When In4GaSb4As (Imm2) is calculated with DFT-r2SCAN, the average distance between Sb and its 4 nearest neighbours is 2.802 Å.

We ran DFT-PBEsol on Al1 Ca1 Cu1 Sb2 (P3m1, trigonal) and found that its theoretical bandgap energy is 0.00 eV.

We ran HSE06+D3(BJ)-ATM on an orthorhombic LaScO₃(001) slab (Pnma, orthorhombic) (t_film = 11.3 Å) and found that its theoretical bandgap energy is 5.13 eV. When bulk LaScO3 (Pnma) is measured, the band gap is 6.0 eV (onset of optical conductivity).

When a Cu1 O1(101) slab (P4₂/mmc, tetragonal) (t_film = 7.6 Å) is calculated with DFT-r2SCAN, the vacuum work function is 5.43 eV. As measured, Cu1 O1 (C2/c) has a work function of 5.34 eV (photoemission).

When Cu1 Ir1 (P4/mmm, tetragonal) is calculated with PET-OMat-S (machine-learned potential), the alloy formation energy referenced to the Fm-3m phases of iridium and copper is 268.1 meV per atom.

When a Ga-for-Si substitution (Ga_Si) (site 2 of 2) in La1 Nb1 O8 Si2 (I-4m2, tetragonal) (1/8 substitution) is calculated with DFT-r2SCAN (remark: doubtful), the M_tot per cell is 0.998 μB.

When a two-dimensional structure of 2H-WS₂ (1 monolayer) is calculated with DFT (LDA), the valence band maximum below the vacuum level is 5.95 eV. When WS2 (R3m) is measured, the ionisation energy is 5.74 eV (film, 1 layer).

When a two-dimensional structure of Ge1 I2 Y2 (R-3m, rhombohedral) (1 monolayer) is calculated with PBE+D3(BJ), the cleavage energy is 0.26 J/m^2.

When a Si1 Ti1(100) slab (Cmmm, orthorhombic) (t_film = 7.3 Å) is calculated with DFT-PBE, the average nearest-neighbor distance ⟨dNN⟩ is 2.635 Å, the z_max − z_min of the slab's atomic positions is 5.515 Å and the shortest nearest-neighbor distance is 2.601 Å.

When Cd1 Hg2 S6 Zn3 (P1, triclinic) is calculated with DFT-r2SCAN, the ρ is 5.553 g/cc, the average nearest-neighbor distance ⟨dNN⟩ is 2.388 Å, the cell parameter a is 6.529 Å, the b-axis lattice constant is 6.904 Å, the lattice constant c is 6.909 Å and the average distance between Hg and its 4 nearest neighbours is 2.571 Å.

We ran HSE06@PBE on Hg1 Se2 Sn1 (Cm, monoclinic) and found that its theoretical minimum direct band gap is 0.891 eV.

When a wurtzite GaSb(11-20) slab (t_film = 12.9 Å) is calculated with DFT-PBEsol, the average nearest-neighbor distance ⟨dNN⟩ is 2.629 Å, the z_max − z_min of the slab's atomic positions is 11.25 Å and the shortest nearest-neighbor distance is 2.605 Å.

When an Ag1 Br2 K1(10-10) slab (P-3m1, trigonal) (t_film = 7.3 Å) is calculated with DFT-r2SCAN, the average nearest-neighbor distance ⟨dNN⟩ is 2.925 Å, the z_max − z_min of the slab's atomic positions is 5.717 Å and the shortest nearest-neighbor distance is 2.813 Å.

We ran DFT-PBEsol on the (010) surface of In3GaAs2Sb2 (Cm) (8.8 Å film) and found that its valence band maximum below the vacuum level is 4.75 eV.

We ran DFT-PBEsol on a rock-salt BaTe(110) slab (t_film = 7.4 Å) and found that its surface energy is 0.60 J/m^2.

When Al4 Li1 Na3 O8 (C2, monoclinic) is calculated with DFT-PBEsol, the average distance between Li and its 4 nearest neighbours is 2.129 Å and the average distance between Na and its 4 nearest neighbours is 2.303 Å.